Computed values

With the learned potential PET-MAD, at its own relaxed structure and not DFT's, we obtain for Ba2CuSb2 (Ibam, orthorhombic) a volume, as a learned potential alone relaxes it of 34.72 Å³ per atom, a formation energy, as a learned potential alone relaxes it of -0.950 eV per atom and an energy above rivals, as a learned potential alone relaxes it of 61 meV per atom.

With GGA-PBE, we obtain for Li6AlSi (R-3m) a volume of 16 Å³/atom.

Calculations on TlPdBr3 (Cmcm, orthorhombic) with r2SCAN+rVV10 yield a largest atomic moment of 0.95 μB, a magnetisation of 0.00 T and a lead of parallel spins over the best other order of -107 meV per magnetic atom.

With r²SCAN, we obtain for Mn3Pt2CuSb3 (Imm2, orthorhombic) a volume of 20 Å³/atom.

With r²SCAN, we obtain for Ba2Mn3CoAs4 (Ibam, orthorhombic) a magnetic moment of 0.0 μB/atom.

Calculations on CaThBr6 (Pmma, orthorhombic) with r2SCAN+rVV10 yield a formation energy of -2.1 eV/atom.

Calculations on RbGeIO6 (P312, trigonal) with r2SCAN+rVV10 yield a shear modulus of 33 GPa and a Young's modulus of 85 GPa.

Calculations on Ba4Sr8Au3 (P-3m1, trigonal) with r²SCAN yield a formation energy of -0.3 eV/atom.

With r²SCAN, we obtain for La3PtAu2As3 (P3m1, trigonal) a magnetic moment of 0.0 μB/atom.

With r2SCAN+rVV10, we obtain for TlCoCl3 (thallium cobalt trichloride) (P6_3/mmc, hexagonal) a theoretical least direct gap of 1.58 eV.

When GeO2 (P42/mnm) is measured, the band gap is 4.68 eV (rutile, 10 K, optical absorption). Calculations on rutile GeO2 (P42/mnm) with r²SCAN yield a theoretical band gap of 2.5 eV.

With r²SCAN, we obtain for Ca2YNbO6 (P2_1/c, monoclinic) a formation energy of -3.4 eV/atom.

With PBEsol+DMFT at 600 K with a fixed double counting, paramagnetic, we obtain for Co9NiH2 (P4/m) (double counting: fixed, kelvin: 600) a paramagnet's gap by DMFT of 0.0 eV, a mass enhancement by DMFT of 2.2, an electronic heat capacity coefficient γ by DMFT, per formula unit of 147.1 mJ/(mol K²), a paramagnet's largest lasting local moment along one axis by DMFT of 0.8 μB and a largest instantaneous local moment along one axis by DMFT of 1.62 μB.

In the lab, KCrCl3 (phase not stated) shows a formation enthalpy of -1.767 eV/atom. Calculations on KCrCl3 (Pnma) with GGA-PBE yield a formation energy of -1.4 eV/atom.

Calculations on LaAuZnGe (Amm2, orthorhombic) with r²SCAN yield a magnetic moment of 0.0 μB/atom.

With r2SCAN+U, we obtain for trirutile nickel tantalate a theoretical least direct gap of 3.35 eV.

As measured, YSi (Cmcm) has a density of 4.53 g/cm³ (X-ray). Calculations on CrB-type YSi (Cmcm) with r²SCAN yield a density of 4.47 g/cm³, a cohesive energy of 5.29 eV/atom and a states at Fermi level of 0.48 per eV per atom.

Calculations on Mg(OH)2 (Pna21) with r2SCAN+rVV10 yield a theoretical least direct gap of 5.89 eV.

Calculations on InMo4S8 (F-43m) with r²SCAN yield a magnetic moment of 0.1 μB/atom.

With GGA-PBE, we obtain for Lu2W3O12 (lutetium tungstate) (P-4m2, tetragonal) a formation energy of -2.6 eV/atom.

Calculations on YCuP (P63/mmc) with r²SCAN yield a density of 5.81 g/cm³, a cohesive energy of 4.93 eV/atom and a states at Fermi level of 0.45 per eV per atom.

Calculations on Ti3VS4 (P-3m1, trigonal) with r2SCAN+D4 yield a formation energy of -1.5 eV/atom.

With r2SCAN+rVV10, we obtain for K2AgSbCl6 (Fm-3m) a formation energy of -1.5 eV/atom.

With r2SCAN+rVV10, we obtain for CsPbCl3 (cesium lead trichloride) (Imma, orthorhombic) a formation energy of -1.8 eV/atom.